Relaxed structures from a DFT study of interstitial Co in MoSe2 (P63/mmc)

They can include metastable forms and reference structures, such as a clean host or a free molecule. Learned potentials proposed many of the starting structures, and made any amorphous part.

A periodic cell (1 Co, 18 Mo and 36 Se atoms, charge +1, atomic moments summing to 2 μB), relaxed in r2SCAN+rVV10 with forces of up to 0.12 eV/Å left:
55
Lattice="9.916 0 0 4.958 8.5875 0 0 0 13.0926" pbc="T T T"
Se 1.622 0.941 1.649
Se 8.296 0.945 1.648
Se 4.96 0.957 1.616
Se 3.304 3.824 1.616
Se 6.617 3.825 1.615
Se 9.917 3.818 1.632
Se 4.962 6.719 1.648
Se 8.26 6.687 1.632
Se 11.577 6.689 1.631
Mo 3.309 1.913 3.27
Mo 6.602 1.912 3.272
Mo 9.913 1.922 3.317
Mo 4.954 4.765 3.272
Mo 8.261 4.772 3.283
Mo 11.569 4.773 3.283
Mo 6.618 7.628 3.317
Mo 9.915 7.637 3.282
Mo 13.212 7.631 3.315
Se 4.959 0.968 4.932
Se 3.314 3.816 4.932
Se 6.605 3.817 4.932
Se 1.669 0.967 4.954
Se 8.25 0.967 4.955
Se 9.919 3.837 4.952
Se 4.959 6.667 4.955
Se 8.28 6.677 4.953
Se 11.559 6.678 4.952
Se 3.315 1.909 8.134
Se 6.594 1.91 8.133
Se 9.916 1.921 8.131
Se 4.955 4.751 8.133
Se 6.624 7.621 8.132
Se 13.205 7.62 8.132
Se 8.268 4.77 8.154
Se 11.56 4.771 8.154
Se 9.915 7.62 8.154
Mo 1.662 0.957 9.773
Mo 4.959 0.951 9.804
Mo 8.256 0.96 9.768
Mo 3.305 3.815 9.804
Mo 6.613 3.815 9.802
Mo 9.919 3.822 9.814
Mo 4.962 6.666 9.769
Mo 8.272 6.676 9.814
Mo 11.565 6.675 9.816
Se 9.912 1.869 11.439
Se 6.578 7.642 11.439
Se 13.253 7.647 11.435
Se 3.297 1.899 11.455
Se 6.614 1.901 11.454
Se 4.957 4.77 11.454
Se 8.257 4.762 11.471
Se 11.57 4.764 11.47
Se 9.914 7.63 11.47
Co 14.865 8.582 13.089

A periodic cell (1 Co, 18 Mo and 36 Se atoms, charge +1, atomic moments summing to 1.9 μB), relaxed in r2SCAN+rVV10 with forces of up to 0.21 eV/Å left:
55
Lattice="9.916 0 0 4.958 8.5875 0 0 0 13.0926" pbc="T T T"
Co 3.266 1.828 0.503
Se 6.627 3.826 1.645
Se 9.912 3.821 1.645
Se 3.32 3.866 1.638
Se 8.264 6.685 1.642
Se 11.575 6.68 1.643
Se 1.535 0.906 1.654
Se 5.046 0.941 1.651
Se 8.263 0.965 1.659
Se 4.958 6.673 1.65
Mo 3.303 1.898 3.297
Mo 6.626 1.928 3.32
Mo 9.893 1.922 3.328
Mo 4.976 4.765 3.306
Mo 8.267 4.777 3.3
Mo 11.555 4.767 3.3
Mo 6.604 7.613 3.314
Mo 9.915 7.621 3.3
Mo 13.219 7.63 3.307
Se 3.308 3.81 4.947
Se 1.659 0.959 4.958
Se 4.958 0.958 4.953
Se 8.262 0.952 4.981
Se 6.625 3.833 4.975
Se 9.919 3.835 4.973
Se 4.957 6.675 4.97
Se 8.272 6.685 4.967
Se 11.57 6.677 4.963
Se 3.305 1.911 8.136
Se 6.623 1.914 8.126
Se 9.905 1.911 8.13
Se 4.968 4.781 8.127
Se 8.262 4.772 8.148
Se 11.555 4.78 8.127
Se 6.606 7.623 8.13
Se 9.916 7.618 8.127
Se 13.218 7.631 8.145
Mo 1.632 0.945 9.775
Mo 4.992 0.94 9.769
Mo 8.266 0.962 9.797
Mo 6.608 3.818 9.797
Mo 9.923 3.818 9.797
Mo 3.308 3.86 9.772
Mo 4.964 6.682 9.799
Mo 8.265 6.69 9.798
Mo 11.564 6.68 9.797
Se 3.318 1.919 11.346
Se 6.608 1.902 11.449
Se 9.916 1.902 11.451
Se 4.953 4.774 11.452
Se 8.261 4.77 11.453
Se 11.569 4.774 11.454
Se 6.606 7.638 11.453
Se 9.917 7.635 11.453
Se 13.217 7.631 11.454

A periodic cell (1 Co, 18 Mo and 36 Se atoms, charge +2, net moment 3 μB), relaxed in HSE06:
55
Lattice="9.916 0 0 4.958 8.5875 0 0 0 13.0926" pbc="T T T"
Co 3.305 1.91 0.464
Se 1.572 0.908 1.72
Se 5.041 0.907 1.718
Se 8.263 0.96 1.696
Se 6.621 3.824 1.686
Se 9.907 3.824 1.684
Se 3.305 3.915 1.719
Se 4.962 6.678 1.695
Se 8.264 6.67 1.683
Se 11.566 6.679 1.689
Mo 3.3 1.904 3.31
Mo 6.624 1.925 3.334
Mo 9.895 1.924 3.335
Mo 4.98 4.773 3.334
Mo 8.262 4.769 3.321
Mo 11.54 4.776 3.333
Mo 6.614 7.606 3.335
Mo 9.907 7.605 3.333
Mo 13.215 7.628 3.329
Se 1.657 0.957 4.955
Se 4.953 0.956 4.952
Se 8.262 0.954 4.972
Se 3.304 3.813 4.952
Se 6.622 3.823 4.976
Se 9.908 3.823 4.977
Se 4.957 6.678 4.973
Se 8.264 6.67 4.977
Se 11.566 6.678 4.975
Se 3.306 1.908 8.136
Se 6.629 1.913 8.126
Se 9.898 1.91 8.126
Se 4.972 4.783 8.125
Se 11.556 4.784 8.124
Se 6.603 7.615 8.126
Se 9.922 7.614 8.124
Se 8.265 4.771 8.152
Se 13.22 7.631 8.151
Mo 1.615 0.932 9.744
Mo 5.005 0.93 9.745
Mo 3.308 3.87 9.745
Mo 8.266 0.963 9.779
Mo 6.607 3.815 9.777
Mo 9.929 3.814 9.776
Mo 4.967 6.677 9.779
Mo 8.267 6.694 9.776
Mo 11.564 6.677 9.779
Se 3.305 1.907 11.249
Se 6.612 1.902 11.41
Se 9.915 1.901 11.409
Se 4.955 4.773 11.411
Se 8.265 4.771 11.406
Se 11.57 4.774 11.413
Se 6.605 7.633 11.409
Se 9.921 7.631 11.413
Se 13.219 7.63 11.412

A periodic cell (1 Co, 18 Mo and 36 Se atoms, charge +1, net moment 2 μB), relaxed in HSE06:
55
Lattice="9.916 0 0 4.958 8.5875 0 0 0 13.0926" pbc="T T T"
Co 3.206 1.896 0.46
Se 1.537 0.88 1.714
Se 5.021 0.936 1.697
Se 8.26 0.961 1.698
Se 6.625 3.827 1.692
Se 9.918 3.818 1.69
Se 3.327 3.896 1.706
Se 4.966 6.674 1.702
Se 8.264 6.677 1.69
Se 11.573 6.685 1.688
Mo 3.297 1.904 3.31
Mo 6.62 1.923 3.335
Mo 9.891 1.917 3.346
Mo 4.981 4.773 3.342
Mo 8.272 4.772 3.325
Mo 11.557 4.777 3.328
Mo 9.913 7.62 3.327
Mo 13.22 7.631 3.333
Mo 6.61 7.601 3.353
Se 4.95 0.961 4.948
Se 1.659 0.958 4.959
Se 8.257 0.953 4.979
Se 3.307 3.81 4.951
Se 6.631 3.823 4.976
Se 9.921 3.827 4.975
Se 4.955 6.676 4.984
Se 8.281 6.673 4.976
Se 11.569 6.682 4.968
Se 3.31 1.909 8.129
Se 6.631 1.913 8.124
Se 9.904 1.91 8.129
Se 4.974 4.783 8.123
Se 8.264 4.77 8.149
Se 11.553 4.781 8.123
Se 6.608 7.62 8.128
Se 9.919 7.613 8.123
Se 13.22 7.631 8.148
Mo 1.633 0.942 9.748
Mo 4.999 0.935 9.741
Mo 3.31 3.861 9.74
Mo 8.268 0.962 9.777
Mo 6.609 3.815 9.774
Mo 9.925 3.815 9.774
Mo 4.967 6.679 9.776
Mo 8.267 6.689 9.774
Mo 11.564 6.676 9.774
Se 3.327 1.918 11.281
Se 6.609 1.9 11.407
Se 9.923 1.901 11.409
Se 4.952 4.771 11.406
Se 8.262 4.769 11.409
Se 11.574 4.769 11.408
Se 6.609 7.639 11.408
Se 9.92 7.634 11.409
Se 13.219 7.629 11.409

A periodic cell (1 Co, 18 Mo and 36 Se atoms, net moment 1 μB), relaxed in HSE06 with forces of up to 0.27 eV/Å left:
55
Lattice="9.916 0 0 4.958 8.5875 0 0 0 13.0926" pbc="T T T"
Co 3.245 1.866 0.533
Se 5.062 0.934 1.642
Se 3.335 3.909 1.644
Se 1.508 0.876 1.658
Se 8.254 0.961 1.675
Se 6.635 3.832 1.672
Se 9.908 3.82 1.663
Se 4.957 6.672 1.674
Se 8.262 6.673 1.662
Se 11.572 6.682 1.672
Mo 3.283 1.895 3.234
Mo 6.639 1.942 3.323
Mo 9.874 1.927 3.322
Mo 4.999 4.776 3.32
Mo 8.274 4.777 3.305
Mo 11.549 4.767 3.297
Mo 6.606 7.588 3.32
Mo 9.904 7.615 3.297
Mo 13.218 7.631 3.308
Se 1.668 0.963 4.913
Se 4.932 0.975 4.905
Se 3.311 3.786 4.903
Se 8.276 6.683 4.949
Se 11.563 6.676 4.934
Se 8.259 0.952 4.962
Se 6.635 3.833 4.959
Se 9.924 3.829 4.95
Se 4.956 6.677 4.958
Se 3.308 1.91 8.162
Se 6.622 1.911 8.153
Se 9.907 1.91 8.154
Se 4.966 4.778 8.153
Se 8.264 4.771 8.17
Se 11.56 4.777 8.154
Se 6.608 7.624 8.153
Se 9.918 7.622 8.153
Se 13.22 7.632 8.17
Mo 1.638 0.945 9.779
Mo 4.987 0.943 9.781
Mo 8.268 0.961 9.801
Mo 3.31 3.848 9.782
Mo 6.612 3.818 9.799
Mo 9.925 3.816 9.8
Mo 4.966 6.681 9.801
Mo 8.267 6.688 9.799
Mo 11.566 6.678 9.8
Se 3.314 1.912 11.355
Se 6.61 1.904 11.433
Se 9.923 1.903 11.434
Se 4.956 4.772 11.433
Se 8.264 4.77 11.434
Se 11.571 4.771 11.437
Se 6.611 7.639 11.434
Se 9.918 7.633 11.437
Se 13.22 7.631 11.436

A periodic cell (1 Co, 18 Mo and 36 Se atoms, charge -1), relaxed in HSE06 with forces of up to 0.11 eV/Å left:
55
Lattice="9.916 0 0 4.958 8.5875 0 0 0 13.0926" pbc="T T T"
Co 3.291 1.898 0.609
Se 1.565 0.908 1.568
Se 5.037 0.924 1.57
Se 6.615 3.82 1.645
Se 9.914 3.82 1.642
Se 3.316 3.898 1.567
Se 8.264 6.677 1.642
Se 8.262 0.962 1.654
Se 4.961 6.676 1.653
Se 11.57 6.681 1.654
Mo 3.298 1.903 3.212
Mo 6.616 1.923 3.291
Mo 9.9 1.921 3.291
Mo 4.973 4.766 3.289
Mo 8.262 4.77 3.281
Mo 11.552 4.765 3.283
Mo 6.614 7.613 3.289
Mo 9.904 7.619 3.283
Mo 13.219 7.631 3.281
Se 1.681 0.97 4.884
Se 4.928 0.97 4.883
Se 8.262 0.952 4.925
Se 3.304 3.783 4.883
Se 6.617 3.822 4.925
Se 9.916 3.821 4.921
Se 4.957 6.679 4.923
Se 8.265 6.679 4.92
Se 11.569 6.679 4.917
Se 3.305 1.909 8.199
Se 6.612 1.91 8.181
Se 9.913 1.909 8.18
Se 4.961 4.769 8.181
Se 8.265 4.771 8.189
Se 11.567 4.771 8.181
Se 6.61 7.629 8.179
Se 9.916 7.631 8.18
Se 13.223 7.633 8.185
Mo 1.646 0.95 9.818
Mo 4.97 0.95 9.822
Mo 8.267 0.962 9.82
Mo 3.308 3.831 9.823
Mo 6.613 3.818 9.82
Mo 9.924 3.816 9.821
Mo 4.966 6.679 9.819
Mo 8.267 6.687 9.821
Mo 11.569 6.68 9.816
Se 3.3 1.905 11.478
Se 6.608 1.906 11.457
Se 9.919 1.903 11.458
Se 4.957 4.769 11.457
Se 8.266 4.771 11.456
Se 11.57 4.773 11.457
Se 6.61 7.636 11.458
Se 9.919 7.632 11.457
Se 13.222 7.632 11.453

A periodic cell (1 Co, 18 Mo and 36 Se atoms, charge +3), relaxed in HSE06 with forces of up to 0.14 eV/Å left:
55
Lattice="9.916 0 0 4.958 8.5875 0 0 0 13.0926" pbc="T T T"
Se 1.621 0.937 1.611
Se 8.307 0.933 1.627
Se 4.956 0.953 1.603
Se 3.296 3.817 1.602
Se 6.625 3.827 1.601
Se 9.925 3.824 1.619
Se 4.961 6.729 1.629
Se 8.272 6.688 1.62
Se 11.577 6.687 1.624
Mo 3.298 1.908 3.227
Mo 6.601 1.913 3.214
Mo 4.951 4.758 3.214
Mo 8.267 4.777 3.241
Mo 11.568 4.774 3.248
Mo 9.918 7.639 3.247
Mo 9.905 1.921 3.262
Mo 6.617 7.619 3.266
Mo 13.212 7.634 3.271
Se 1.658 0.966 4.877
Se 4.96 0.98 4.865
Se 8.246 0.976 4.886
Se 3.322 3.812 4.868
Se 6.601 3.817 4.86
Se 9.916 3.833 4.889
Se 4.957 6.661 4.883
Se 8.275 6.682 4.892
Se 11.565 6.683 4.894
Se 3.314 1.902 8.194
Se 6.598 1.907 8.193
Se 9.918 1.92 8.21
Se 4.959 4.752 8.194
Se 8.282 4.776 8.221
Se 11.553 4.772 8.219
Se 6.632 7.62 8.204
Se 9.918 7.611 8.222
Se 13.203 7.615 8.202
Mo 4.962 0.949 9.843
Mo 1.669 0.959 9.822
Mo 8.256 0.96 9.816
Mo 3.301 3.821 9.839
Mo 6.618 3.819 9.839
Mo 4.967 6.669 9.815
Mo 9.92 3.823 9.87
Mo 8.271 6.677 9.87
Mo 11.566 6.677 9.874
Se 13.266 7.66 11.442
Se 3.302 1.907 11.464
Se 6.608 1.907 11.464
Se 9.909 1.862 11.473
Se 4.956 4.768 11.461
Se 8.252 4.761 11.489
Se 11.569 4.764 11.486
Se 6.57 7.649 11.47
Se 9.914 7.637 11.485
Co 14.828 8.558 13.09

A periodic cell (1 Co, 18 Mo and 36 Se atoms, charge +3, net moment 2 μB), relaxed in HSE06 with forces of up to 0.11 eV/Å left:
55
Lattice="9.916 0 0 4.958 8.5875 0 0 0 13.0926" pbc="T T T"
Se 6.615 3.822 1.65
Se 1.653 0.957 1.686
Se 4.959 0.957 1.655
Se 8.264 0.963 1.68
Se 3.306 3.821 1.654
Se 9.918 3.823 1.666
Se 4.963 6.68 1.68
Se 8.267 6.682 1.666
Se 11.569 6.682 1.666
Mo 3.314 1.916 3.287
Mo 6.593 1.917 3.289
Mo 9.912 1.923 3.317
Mo 4.955 4.755 3.289
Mo 8.257 4.769 3.3
Mo 11.57 4.77 3.3
Mo 6.618 7.626 3.318
Mo 9.914 7.639 3.3
Mo 13.207 7.628 3.314
Se 1.667 0.968 4.931
Se 4.959 0.971 4.928
Se 8.252 0.967 4.93
Se 3.315 3.819 4.927
Se 6.603 3.818 4.927
Se 9.918 3.83 4.936
Se 4.958 6.671 4.931
Se 8.271 6.682 4.936
Se 11.566 6.683 4.937
Se 6.603 1.907 8.149
Se 4.957 4.757 8.149
Se 3.309 1.905 8.151
Se 9.917 1.918 8.154
Se 8.27 4.77 8.16
Se 11.559 4.769 8.159
Se 6.622 7.621 8.155
Se 9.913 7.617 8.158
Se 13.208 7.62 8.156
Mo 4.962 0.95 9.786
Mo 1.667 0.961 9.771
Mo 8.256 0.963 9.768
Mo 3.306 3.819 9.786
Mo 6.616 3.818 9.786
Mo 9.919 3.831 9.798
Mo 4.964 6.664 9.769
Mo 8.279 6.672 9.798
Mo 11.558 6.67 9.797
Se 3.306 1.906 11.421
Se 6.608 1.907 11.42
Se 9.913 1.906 11.405
Se 4.957 4.764 11.421
Se 8.258 4.766 11.436
Se 11.569 4.767 11.431
Se 6.609 7.628 11.406
Se 9.915 7.631 11.431
Se 13.221 7.63 11.401
Co 14.855 8.576 13.09

A periodic cell (1 Co, 18 Mo and 36 Se atoms, charge +2, net moment 3 μB), relaxed in DD-RSH-CAM:
55
Lattice="9.916 0 0 4.958 8.5875 0 0 0 13.0926" pbc="T T T"
Co 3.305 1.91 0.43
Se 1.56 0.902 1.746
Se 5.052 0.901 1.742
Se 8.263 0.962 1.714
Se 6.622 3.825 1.704
Se 9.908 3.824 1.701
Se 3.305 3.928 1.742
Se 4.963 6.677 1.712
Se 8.264 6.671 1.701
Se 11.564 6.678 1.706
Mo 3.3 1.904 3.337
Mo 8.263 4.77 3.339
Mo 13.215 7.628 3.348
Mo 6.627 1.927 3.356
Mo 9.891 1.925 3.357
Mo 4.982 4.775 3.356
Mo 11.538 4.779 3.354
Mo 6.613 7.602 3.357
Mo 9.908 7.602 3.354
Se 1.655 0.956 4.976
Se 4.956 0.956 4.973
Se 8.261 0.953 4.994
Se 3.305 3.815 4.973
Se 6.625 3.825 4.997
Se 9.906 3.824 4.997
Se 4.956 6.678 4.994
Se 8.264 6.668 4.998
Se 11.566 6.678 4.996
Se 3.307 1.908 8.109
Se 6.635 1.915 8.105
Se 9.892 1.911 8.106
Se 4.977 4.787 8.105
Se 8.265 4.772 8.139
Se 11.551 4.787 8.104
Se 6.601 7.61 8.105
Se 9.923 7.609 8.104
Se 13.219 7.63 8.139
Mo 1.608 0.928 9.716
Mo 5.013 0.926 9.717
Mo 3.308 3.879 9.717
Mo 8.266 0.964 9.765
Mo 6.607 3.815 9.761
Mo 9.931 3.813 9.76
Mo 4.968 6.677 9.765
Mo 8.267 6.696 9.76
Mo 11.562 6.675 9.764
Se 3.306 1.908 11.193
Se 6.609 1.901 11.395
Se 9.918 1.9 11.394
Se 4.953 4.77 11.395
Se 8.265 4.771 11.392
Se 11.572 4.771 11.398
Se 6.605 7.637 11.394
Se 9.92 7.634 11.398
Se 13.218 7.629 11.398

A periodic cell (1 Co, 18 Mo and 36 Se atoms, charge +1, net moment 2 μB), relaxed in DD-RSH-CAM with forces of up to 0.17 eV/Å left:
55
Lattice="9.916 0 0 4.958 8.5875 0 0 0 13.0926" pbc="T T T"
Co 3.201 1.887 0.446
Se 1.524 0.877 1.725
Se 5.034 0.928 1.713
Se 8.261 0.962 1.708
Se 6.626 3.827 1.702
Se 9.919 3.819 1.7
Se 3.323 3.906 1.722
Se 4.966 6.674 1.71
Se 8.266 6.678 1.7
Se 11.573 6.684 1.699
Mo 3.298 1.904 3.315
Mo 6.622 1.924 3.348
Mo 8.273 4.773 3.336
Mo 11.555 4.778 3.343
Mo 9.915 7.618 3.341
Mo 13.221 7.631 3.344
Mo 9.888 1.919 3.361
Mo 4.981 4.774 3.353
Mo 6.61 7.599 3.364
Se 1.662 0.959 4.968
Se 4.949 0.962 4.959
Se 8.257 0.953 4.992
Se 3.307 3.807 4.962
Se 6.632 3.825 4.988
Se 9.919 3.829 4.989
Se 4.955 6.675 4.996
Se 8.28 6.673 4.989
Se 11.571 6.683 4.982
Se 3.31 1.909 8.111
Se 6.635 1.914 8.111
Se 9.901 1.91 8.118
Se 4.977 4.786 8.111
Se 8.263 4.77 8.141
Se 11.549 4.782 8.11
Se 6.607 7.618 8.117
Se 9.919 7.609 8.111
Se 13.219 7.631 8.141
Mo 1.631 0.941 9.733
Mo 5.004 0.933 9.724
Mo 3.31 3.866 9.722
Mo 8.268 0.962 9.77
Mo 6.608 3.815 9.766
Mo 9.926 3.814 9.766
Mo 4.968 6.679 9.768
Mo 8.267 6.69 9.766
Mo 11.562 6.675 9.766
Se 3.33 1.92 11.246
Se 6.607 1.899 11.399
Se 9.925 1.9 11.401
Se 4.95 4.769 11.397
Se 8.262 4.768 11.401
Se 11.575 4.768 11.399
Se 6.609 7.641 11.4
Se 9.919 7.636 11.4
Se 13.218 7.628 11.402

A periodic cell (1 Co, 18 Mo and 36 Se atoms, net moment 1 μB), relaxed in DD-RSH-CAM with forces of up to 0.13 eV/Å left:
55
Lattice="9.916 0 0 4.958 8.5875 0 0 0 13.0926" pbc="T T T"
Co 3.223 1.865 0.469
Se 1.512 0.872 1.724
Se 5.051 0.933 1.71
Se 8.254 0.96 1.698
Se 6.637 3.832 1.705
Se 9.917 3.819 1.696
Se 3.334 3.914 1.707
Se 4.956 6.673 1.698
Se 8.266 6.677 1.697
Se 11.572 6.683 1.703
Mo 3.268 1.894 3.306
Mo 8.28 4.778 3.336
Mo 11.55 4.775 3.335
Mo 9.909 7.609 3.338
Mo 13.22 7.631 3.34
Mo 6.656 1.94 3.355
Mo 9.862 1.922 3.358
Mo 5.007 4.795 3.353
Mo 6.596 7.574 3.359
Se 4.948 0.971 4.948
Se 3.316 3.805 4.946
Se 1.647 0.95 4.959
Se 8.256 0.948 5.002
Se 6.64 3.835 4.987
Se 9.924 3.83 4.985
Se 4.949 6.676 5.001
Se 8.279 6.678 4.987
Se 11.569 6.678 4.971
Se 3.309 1.909 8.113
Se 6.631 1.914 8.114
Se 9.901 1.912 8.118
Se 4.974 4.784 8.115
Se 8.264 4.771 8.141
Se 11.552 4.781 8.114
Se 6.607 7.618 8.116
Se 9.919 7.613 8.114
Se 13.218 7.631 8.14
Mo 1.632 0.942 9.733
Mo 4.997 0.937 9.731
Mo 3.31 3.859 9.732
Mo 8.268 0.961 9.771
Mo 6.61 3.817 9.768
Mo 9.926 3.816 9.769
Mo 4.968 6.681 9.769
Mo 8.267 6.69 9.767
Mo 11.564 6.677 9.768
Se 3.32 1.914 11.267
Se 6.606 1.901 11.401
Se 9.926 1.9 11.402
Se 4.951 4.77 11.4
Se 8.263 4.77 11.404
Se 11.575 4.768 11.403
Se 6.61 7.643 11.402
Se 9.918 7.638 11.403
Se 13.218 7.629 11.405

A periodic cell (1 Co, 18 Mo and 36 Se atoms, charge -1), relaxed in DD-RSH-CAM with forces of up to 0.12 eV/Å left:
55
Lattice="9.916 0 0 4.958 8.5875 0 0 0 13.0926" pbc="T T T"
Co 3.292 1.911 0.585
Se 1.563 0.905 1.608
Se 5.058 0.914 1.598
Se 9.911 3.814 1.648
Se 3.322 3.929 1.593
Se 8.257 6.668 1.649
Se 8.26 0.958 1.66
Se 6.624 3.821 1.661
Se 4.962 6.679 1.66
Se 11.568 6.683 1.657
Mo 3.311 1.923 3.238
Mo 6.623 1.917 3.304
Mo 9.888 1.922 3.305
Mo 4.974 4.776 3.301
Mo 8.268 4.769 3.294
Mo 11.545 4.771 3.291
Mo 6.614 7.599 3.309
Mo 9.898 7.605 3.295
Mo 13.218 7.631 3.292
Se 8.259 0.948 4.941
Se 1.679 0.97 4.899
Se 4.929 0.959 4.904
Se 3.297 3.801 4.902
Se 6.619 3.821 4.935
Se 9.915 3.818 4.938
Se 4.955 6.679 4.941
Se 8.258 6.672 4.938
Se 11.563 6.677 4.925
Se 3.307 1.91 8.176
Se 6.618 1.907 8.164
Se 9.909 1.91 8.165
Se 4.969 4.775 8.166
Se 8.265 4.769 8.179
Se 11.564 4.771 8.164
Se 6.611 7.624 8.162
Se 9.922 7.626 8.167
Se 13.22 7.632 8.177
Mo 1.636 0.944 9.795
Mo 4.981 0.948 9.799
Mo 8.263 0.959 9.812
Mo 3.306 3.844 9.801
Mo 6.614 3.811 9.809
Mo 9.927 3.816 9.814
Mo 4.965 6.685 9.811
Mo 8.267 6.686 9.81
Mo 11.57 6.675 9.811
Se 3.29 1.911 11.395
Se 4.957 4.773 11.448
Se 8.264 4.769 11.447
Se 6.611 7.635 11.447
Se 9.919 7.634 11.448
Se 13.22 7.633 11.45
Se 6.607 1.904 11.455
Se 9.92 1.902 11.452
Se 11.572 4.769 11.456

A periodic cell (1 Co, 18 Mo and 36 Se atoms, charge -1), relaxed in DD-RSH-CAM with forces of up to 0.16 eV/Å left:
55
Lattice="9.916 0 0 4.958 8.5875 0 0 0 13.0926" pbc="T T T"
Co 3.326 1.94 0.488
Se 3.299 4.042 1.608
Se 1.557 0.891 1.726
Se 5.102 0.861 1.671
Se 8.272 0.954 1.699
Se 6.614 3.817 1.706
Se 9.893 3.817 1.7
Se 4.96 6.688 1.704
Se 8.254 6.658 1.703
Se 11.559 6.676 1.712
Mo 6.635 1.911 3.344
Mo 3.374 1.972 3.298
Mo 4.964 4.778 3.34
Mo 8.255 4.764 3.342
Mo 11.53 4.772 3.344
Mo 13.211 7.631 3.339
Mo 9.857 1.933 3.359
Mo 6.602 7.554 3.369
Mo 9.899 7.58 3.356
Se 1.702 0.976 4.925
Se 4.949 0.947 4.957
Se 8.256 0.948 4.999
Se 3.298 3.822 4.97
Se 6.605 3.812 4.977
Se 9.906 3.821 4.988
Se 4.941 6.667 4.999
Se 8.267 6.657 5.001
Se 11.562 6.668 4.983
Se 6.65 1.933 8.088
Se 9.871 1.924 8.082
Se 4.967 4.78 8.122
Se 8.266 4.767 8.139
Se 11.554 4.776 8.12
Se 6.611 7.618 8.126
Se 9.922 7.606 8.123
Se 13.22 7.641 8.148
Se 3.307 1.873 8.155
Mo 5.095 0.945 9.739
Mo 1.521 0.965 9.74
Mo 3.305 3.864 9.74
Mo 8.264 0.986 9.772
Mo 6.615 3.814 9.768
Mo 9.919 3.802 9.768
Mo 4.962 6.68 9.77
Mo 8.272 6.662 9.768
Mo 11.571 6.673 9.769
Se 3.308 1.867 11.226
Se 6.627 1.923 11.436
Se 9.891 1.917 11.443
Se 4.951 4.771 11.399
Se 8.267 4.765 11.406
Se 11.567 4.766 11.402
Se 6.608 7.633 11.396
Se 9.924 7.622 11.401
Se 13.22 7.638 11.4

A periodic cell (1 Co, 18 Mo and 36 Se atoms, charge +3), relaxed in DD-RSH-CAM:
55
Lattice="9.916 0 0 4.958 8.5875 0 0 0 13.0926" pbc="T T T"
Co 14.834 8.56 0.002
Se 1.633 0.945 1.732
Se 4.959 0.958 1.714
Se 8.281 0.953 1.735
Se 3.306 3.819 1.713
Se 6.616 3.823 1.712
Se 9.918 3.819 1.724
Se 4.965 6.698 1.737
Se 8.264 6.685 1.725
Se 11.574 6.685 1.724
Mo 3.305 1.911 3.35
Mo 6.599 1.912 3.351
Mo 9.91 1.918 3.381
Mo 4.952 4.761 3.351
Mo 8.26 4.772 3.362
Mo 11.568 4.772 3.362
Mo 6.615 7.628 3.383
Mo 9.915 7.638 3.361
Mo 13.212 7.631 3.38
Se 1.663 0.968 4.987
Se 4.959 0.97 4.978
Se 8.255 0.968 4.988
Se 3.313 3.819 4.978
Se 6.61 3.822 4.978
Se 9.919 3.833 4.989
Se 4.959 6.674 4.988
Se 8.276 6.684 4.99
Se 11.566 6.684 4.99
Se 3.312 1.904 8.096
Se 6.601 1.907 8.096
Se 9.915 1.912 8.099
Se 4.958 4.755 8.096
Se 8.269 4.769 8.107
Se 11.561 4.765 8.106
Se 6.62 7.621 8.098
Se 9.913 7.62 8.107
Se 13.209 7.62 8.098
Mo 1.665 0.959 9.706
Mo 4.963 0.952 9.725
Mo 8.259 0.96 9.705
Mo 3.307 3.818 9.724
Mo 6.618 3.819 9.724
Mo 9.919 3.824 9.735
Mo 4.963 6.67 9.705
Mo 8.273 6.676 9.736
Mo 11.564 6.675 9.733
Se 13.233 7.639 11.346
Se 3.303 1.905 11.362
Se 6.612 1.905 11.362
Se 9.916 1.887 11.353
Se 4.957 4.77 11.362
Se 8.26 4.767 11.375
Se 11.569 4.767 11.372
Se 6.593 7.641 11.353
Se 9.916 7.632 11.372

A periodic cell (18 Mo and 36 Se atoms), relaxed in DD-RSH-CAM:
54
Lattice="9.916 0 0 4.958 8.5875 0 0 0 13.0926" pbc="T T T"
Se 1.656 0.957 1.666
Se 4.958 0.957 1.667
Se 8.265 0.957 1.666
Se 3.306 3.818 1.667
Se 6.614 3.82 1.668
Se 9.917 3.82 1.667
Se 4.96 6.681 1.666
Se 8.265 6.68 1.667
Se 11.57 6.681 1.667
Mo 3.303 1.907 3.306
Mo 6.61 1.906 3.304
Mo 9.914 1.906 3.304
Mo 4.956 4.77 3.304
Mo 8.263 4.77 3.306
Mo 11.567 4.767 3.304
Mo 6.609 7.632 3.304
Mo 9.913 7.633 3.304
Mo 13.219 7.631 3.305
Se 1.656 0.956 4.94
Se 4.96 0.957 4.94
Se 8.266 0.957 4.941
Se 3.308 3.818 4.94
Se 6.612 3.818 4.941
Se 9.919 3.818 4.941
Se 4.961 6.681 4.941
Se 8.266 6.681 4.941
Se 11.57 6.68 4.94
Se 3.306 1.909 8.162
Se 6.612 1.909 8.16
Se 9.917 1.908 8.16
Se 4.959 4.771 8.16
Se 8.264 4.771 8.162
Se 11.57 4.772 8.16
Se 6.611 7.634 8.16
Se 9.918 7.634 8.16
Se 13.223 7.634 8.161
Mo 1.656 0.957 9.797
Mo 4.965 0.958 9.797
Mo 8.268 0.961 9.796
Mo 3.311 3.822 9.797
Mo 6.614 3.82 9.796
Mo 9.924 3.819 9.796
Mo 4.965 6.682 9.796
Mo 8.268 6.686 9.796
Mo 11.572 6.682 9.796
Se 3.306 1.908 11.433
Se 6.611 1.908 11.435
Se 9.918 1.907 11.435
Se 4.959 4.77 11.435
Se 8.265 4.771 11.432
Se 11.57 4.771 11.434
Se 6.611 7.634 11.435
Se 9.918 7.633 11.434
Se 13.222 7.633 11.433
